| Crystal | Space group | System | Theory | Volume [Å³ per atom] | measured |
|---|---|---|---|---|---|
| SrZrN2 | R-3m | - | r2SCAN | 14.6 | - |
| TiPdPtIn | F-43m | - | r2SCAN | 16.5 | - |
| La4Pd3O8 | I4/mmm | -0.8% biaxial strain in the (001) plane | PBEsol | 14.1 | - |
| Pt2Sn | I4/mmm | - | SevenNet-l3i5 (machine-learned potential) | 19.8 | - |
| 8H-silicon carbide | - | +0.5% (0001) biaxial strain | PET-OMat-S (machine-learned potential) | 10.6 | unstrained SiC (8-layer polytype, P63mc): volume 10.34 Å³/atom (diffraction) |
| Cd2HgSTe2 | Imm2 | - | PBEsol | 30.9 | - |
| Nb3Au2 | I4/mmm | +1.2% biaxial strain in the (001) plane | PBEsol | 17.5 | unstrained Nb3Au2 (I4/mmm): volume 17.34 Å³/atom (diffraction) |
| K2PtSe2 | Immm | - | LDA | 25.0 | - |
| KSrRhF6 | P312 | - | LDA | 15.6 | - |
| PbCrF6 | R-3 | - | r2SCAN | 14.8 | - |
| In2AlGaSe4 | P1 | - | r2SCAN | 27.5 | - |
| BaSr2PbSb2O | I4mm | - | PBEsol | 30.0 | - |